Computed values

1. Cr2NiAu [P4/mmm]: r²SCAN magnetization M 0.00 μB per atom
2. rutile tin dioxide [P4_2/mnm, no. 136], +0.8% uniaxial strain along [110]: rVV10 theoretical smallest direct gap 0.366 eV; vs measured: unstrained SnO2 (P42/mnm): band gap = 3.5 eV (approximate)
3. C12H14N2O2S4 [P21/c]: r2SCAN+D3(BJ) formation energy from the elements -0.21 eV atom⁻¹
4. Hf3NbO8 [P-4m2]: SevenNet-l3i5 (machine-learned potential) formation energy from the elements -3.19 eV atom⁻¹
5. Ni5 Ti1 [C2/m, no. 12]: optB86b-vdW (remark: doubtful: it includes the strain energy of another functional's geometry) formation energy from the elements -0.30 eV atom⁻¹
6. Hg1 Pb2 S1 Te2 [I4/mmm, no. 139], at 4.5 GPa: HSE DOS within ~0.2 eV of EF 0.066 states/eV per atom
7. double perovskite Ba2CdWO6 [Fm-3m, no. 225], at 6 GPa: GGA-PBEsol (remark: without LO-TO splitting) highest phonon wavenumber at q = 0 (without LO–TO splitting) 878 cm^-1; vs measured: Ba2CdWO6 (Fm-3m) at ambient pressure: highest zone-centre phonon = 845 cm⁻¹ (powder, Raman)
8. ScSiNO2 [Imma]: HSE ρ 4.492 g/cc, average nearest-neighbor distance 1.861 angstrom, lattice parameter a 4.936 angstrom, b-axis length 7.103 angstrom, c 5.021 angstrom, average distance from the Sc site to its 5 nearest neighbors 2.199 angstrom
9. Au1 Pd1 [R-3m, no. 166]: SevenNet-l3i5 (machine-learned potential) formation energy from the elements -0.07 eV atom⁻¹
10. Mg2Pt4B [Cmmm]: PET-OMAD-S (machine-learned potential) (remark: without LO-TO splitting) highest phonon wavenumber at q = 0 (without LO–TO splitting) 576 cm^-1
11. Ti2Mo5Co [Pmmm]: GGA-PBEsol (remark: without LO-TO splitting) highest phonon wavenumber at q = 0 (without LO–TO splitting) 308 cm^-1
12. elpasolite Cs2NaYbCl6, -1.2% biaxial strain in the (001) plane: GGA-PBEsol (remark: 4f levels left out) theoretical energy band gap 5.30 eV; vs measured: Cs2NaYbCl6 (Fm-3m): optical gap = 4.12 eV (nanostructure, UV-vis absorption)
13. Bi1 La1 Rb2 Te4 [P2/m, no. 10], at 1 GPa: PET-OMat-S (machine-learned potential) cell volume per atom 39.4 A^3/atom
14. Si5 Sn2 [R3m, no. 160]: PET-OMat-S (machine-learned potential) compression modulus 65 GPa
15. Hg2 Mg4 Pd1 [R-3m, no. 166]: r²SCAN ρ 7.075 g/cc, average nearest-neighbor distance 2.810 angstrom, lattice parameter a 4.660 angstrom, c 22.64 angstrom, average distance from the Hg site to its 11 nearest neighbors 2.970 angstrom
16. sodium orthotantalate [I-42m, no. 121]: SCAN (remark: doubtful: it includes the strain energy of another functional's geometry) formation energy from the elements -2.48 eV atom⁻¹